Ba₈Sn₄S₁₅ (No. 29) by r2SCANh → lattice parameter a 28.895 Å, b lattice parameter 8.606 Å, c 25.549 Å
α-P₄S₃ by rev-vdW-DF2 → lattice parameter a 10.420 Å, b lattice parameter 9.530 Å, c 13.588 Å; vs experimental value: a = 10.456, b = 9.548, c = 13.625 Å (diffraction, on the paper's own axes)
alpha-CoI2 (P-3m1) by BLYP (remark: it relaxed far from the starting structure) → lattice parameter a 4.167 Å, c 11.299 Å; vs experimental value: a = 3.96 Å
NaCl-type YbP by RPBE → ΔEf -1.12 eV atom⁻¹
rock-salt SmS (No. 225), 4f electrons treated as valence by HSEsol → magnetic moment per atom 3.00 Bohr magnetons per atom
LuCo3B2 (P6/mmm) by vdW-DF3-opt2 → vL 6.39 km/s, vT 3.68 km/s, Debye temperature θD 556 K; vs experimental value: Debye temperature = 476 K (calorimetric, specific heat)
perovskite RbCoF₃ by MS2 → volume 14.0 Å³/atom
γ-Ni₃₁Si₁₂ by HSE06+D3 → volume 10.2 Å³/atom; vs experimental value: volume = 11.01 Å³/atom (diffraction)
half-Heusler HfCoSb by rVV10 → ΔEf -0.59 eV atom⁻¹
tetragonal EuVO₄ (No. 141) by r²SCAN → calculated Eg^dir 0.53 eV
hexagonal close-packed Re by RPBE → rigidity modulus μ of the isotropic aggregate 169 GPa, E (polycrystalline average) 439 GPa, isotropic Poisson's ratio 0.295, elastic constant C11 597 GPa, elastic constant C12 263 GPa, elastic constant C13 208 GPa; vs experimental value: shear modulus = 179 GPa (polycrystal, 293 K), Young's modulus = 466 GPa (hcp), Poisson's ratio = 0.3, C11 = 613 GPa (hcp, single crystal), C12 = 273 GPa (single crystal), C13 = 206 GPa (single crystal, 298 K)
SrGeO3 (Pm-3m) by r²SCAN → ΔEf -2.44 eV atom⁻¹
NaH₃Se₂O₆ (No. 14) by r2SCAN+D3 → volume 11.5 Å³/atom
KBaB₅O₉ (No. 14), with r2SCAN cell and atomic positions by HSE06 with spin-orbit coupling → calculated Eg^dir 6.82 eV
natisite-type Li₂TiGeO₅ by HSE06+D3 (remark: of the electrons alone, at long wavelengths) → refractive index n 1.83, birefringence 0.0474
cubic NaClO₃ by HSE → static dielectric constant ε0 5.4; vs experimental value: static permittivity = 5.76 (301 K, unclamped, at 1 kHz)
alunite (KAl₃(SO₄)₂(OH)₆) by revTPSS → volume 9.6 Å³/atom; vs experimental value: volume = 9.42 Å³/atom (diffraction)
TiBr₂ (No. 164) by DFT-LDA → magnetic moment per atom 0.02 Bohr magnetons per atom
monoclinic Ga₂S₃ by optB86b-vdW → volume 21.7 Å³/atom; vs experimental value: volume = 21.34 Å³/atom (294 K, diffraction)
TeCl4 (C2/c) by GGA-PBEsol → volume 33.2 Å³/atom; vs experimental value: volume = 30.23 Å³/atom (diffraction)
A15 V₃Ga (No. 223) by revPBE+D3 → magnetic moment per atom 0.13 Bohr magnetons per atom
CuFeSe₂ (No. 111) by BEEF-vdW → ΔEf -0.28 eV atom⁻¹
α-TiAu by BEEF-vdW, with its ensemble's spread → ΔEf -0.38 eV atom⁻¹
OsO₄ (No. 15) by revTPSS → volume 25.8 Å³/atom; vs experimental value: OsO4 (C2): volume = 16.43 Å³/atom (diffraction)